Al5As3GaP3 (No. 8), keeping the InAl5P3As3 lattice | PBE0@PBE | calculated minimum direct band gap: 2.897 eV
rock-salt cadmium selenide | RPBE | atomic volume: 24 Å³/atom; vs measured: CdSe (P63mc): volume 28.05 Å³/atom (diffraction)
S3TeW2 (No. 44) | PBE+D3(BJ) | longest W–neighbour distance in the first coordination sphere: 2.718 Å
FeSb (Cmcm), -0.5% biaxial strain in the (001) plane | DFT-PBEsol | DOS within ~0.4 eV of E_F: 0.835 states/eV per atom | maximum site-projected spin moment: 1.411 μ_B | strain energy: 0.607 meV atom⁻¹ | direction-averaged in-plane stress σ_ip (positive for tension): -1.126 GPa
AuCuSn2 (R3) | LAK | DOS within ~0.4 eV of E_F: 0.320 states/eV per atom
S4Se4Sn3Ti (No. 156), ε_[0001] = +2%, uniaxial | PBE+D3(BJ) | calculated minimum direct band gap: 0.297 eV
IrRh3 (No. 187) | DFT (LDA) | calculated band-gap energy: 0.0 eV
VNbS4 (P21/c) | HSE06+D3(BJ) | maximum site-projected spin moment: 1.685 μ_B